Simulation summary

compound & space group & case & method & remark & static permittivity & experiment \\
\hline
inverse spinel magnesium orthostannate & #74 & - & PBEsol & - & 8.7 & Mg2SnO4 (alloy, Fd-3m): static permittivity = 7.6 (microwave cavity) \\
AgHg2BS4 & #31 & - & PBEsol & doubtful & 17.6 & - \\
AgTlSiSe4 & #82 & - & r2SCAN & doubtful & 13.7 & - \\
lead metastannate (PbSnO3) & #148 & - & PBEsol & - & 11.2 & PbSnO3 (phase not stated): static permittivity = 12 (ceramic, 293 K, at 1 MHz, high dielectric loss) \\
KAgZnSeS & P-1 & - & r2SCAN & - & 12.3 & - \\
LiCuInAlTe4 & #82 & +3% strain along [110], no Poisson relaxation & r2SCAN & - & 10.2 & - \\
SrBi2ZrO6 & #146 & pressure: 4 GPa & PBEsol & - & 31.9 & - \\
Rb2Zn2OSe2 & #12 & uniaxial [100] strain of +2% & PBEsol & - & 10.3 & - \\
CaSc2HfO6 & #148 & - & PBEsol & - & 15.8 & - \\
LuCoH6 & #166 & +0.75% biaxial strain parallel to (0001) & r2SCAN & - & 45.8 & - \\
zirconium germanate (ZrGeO4) & #65 & - & PBEsol & - & 24.4 & - \\
Li2LaInO4 & I-42m & - & r2SCAN+D3(BJ)-ATM & - & 14.5 & - \\
HgPbF6 & #148 & - & PBEsol & doubtful & 8.6 & - \\
aluminum antimonate (AlSbO4) & #14 & with the lattice vectors of ScSbO4 & PBEsol & doubtful & 20.7 & unstrained AlSbO4 (P42/mnm): static permittivity = 6.3 (ceramic, at 4 GHz) \\
Lu2In2GaN5 & #166 & - & r2SCAN & - & 44.2 & - \\
Cs2SnCl4Br2 & C2/m & - & r2SCAN & - & 6.3 & - \\
MgCd4Te5 & Imm2 & - & PBEsol & doubtful & 10.8 & - \\
IrSnSe & #14 & - & PBEsol & doubtful & 30.2 & - \\
magnesium boron nitride (Mg3BN3) & #176 & - & r2SCAN & - & 12.0 & - \\
ordered ZnSn0.5Ge0.5P2 & #82 & +3.6% shear, axes [100] and [001] & r2SCAN+D3(BJ) & - & 12.5 & - \\
ordered Sr0.5Ca0.5O2 & #5 & - & PBEsol & - & 8.9 & - \\
Li2CdSiSe2Te2 & #42 & - & LDA & doubtful & 9.5 & - \\
zinc aluminate spinel & #227 & under biaxial strain of -3% in the (110) plane, other dimensions fixed & PBEsol & - & 8.1 & unstrained ZnAl2O4 (Fd-3m): static permittivity = 8.5 (ceramic, at 12.3 GHz) \\
rhombohedral perovskite lanthanum gallate & - & - & PBEsol & - & 34.3 & LaGaO3 (Pnma): static permittivity = 25 (single crystal) \\
Y2S3 & P-3m1 & - & PBEsol & - & 20.5 & - \\
Ba4PoTe3 & #221 & +0.8% biaxial strain parallel to (001) & r2SCAN & - & 12.0 & - \\
FrLuTe2 & #194 & - & PBEsol & - & 13.8 & - \\
K2AlTlI6 & #146 & - & PBEsol & - & 11.3 & - \\
CaAlSbO & #186 & - & PBEsol & doubtful & 15.4 & - \\
NaCuC2 & P4/mmm & - & PBEsol & doubtful & 6.9 & - \\
Cs3Bi3Te2SSe3 & #8 & - & PBEsol & doubtful & 32.8 & - \\
ZnGa2SSe3 & P1 & - & PBEsol & - & 10.6 & - \\